Simulation summary

Formula, Space group, Case, observed, Theory, Result
intermetallic Fe₈Sn, I4/mmm, -, -, PET-OMat-S (machine-learned potential), C44 114.9 GPa; polycrystalline Poisson's ratio ν (Hill average) 0.287; isotropic aggregate VP 5.122 km/s; isotropic aggregate VS 2.802 km/s; elastic Debye temperature θD 405.6 K
Ti₄C₂PSe, P-6m2, -, -, PBEsol, V/N 12.6 Å³ per atom
TiSn3S2Se6, Cm, "sheet, 1 layer", -, r²SCAN+rVV10+SOC, ionisation energy 6.22 eV
rubidium mercury bromide (RbHgBr₃), C2/m, "(001) surface plane, 5.1 Å thick layer", -, LDA, CBM depth below vacuum 3.62 eV
scandium copper silicide (ScCu₂Si), Cmcm, "(001) surface plane, 9.5 Å thick layer", -, PBEsol, E_vac − EF 4.06 eV
magnesium cadmium mercury telluride (MgCd₃HgTe₅), Cm, -, -, PBEsol, E_f -0.42 eV atom⁻¹
intermetallic TaPd, P4/nmm, -, -, r²SCAN+SOC, DOS near EF (about ±0.2 eV) 0.520 states/eV per atom; Fermi-surface average of vF 4.918 10⁵ m/s
Heusler TaCo₂Al, -, -, ordered moment 0.75 μB (for Co), optB86b-vdW, DOS near EF (about ±0.4 eV) 0.588 states/eV per atom; max. atomic spin moment ms 0.934 Bohr magnetons